NaPt3O4 (Pm-3n): calculated and measured properties

### Lattice constant a
| source | value | notes |
|---|---|---|
| expt. | 5.689 Å | diffraction |
| r2SCAN | 5.7 Å | calculated |

### Volume
| source | value | notes |
|---|---|---|
| expt. | 11.51 Å³/atom | diffraction |
| r2SCAN | 11.58 Å³/atom | calculated |
| r²SCAN+rVV10 | 11.47 Å³/atom | calculated |
| PBE | 11.92 Å³/atom | calculated |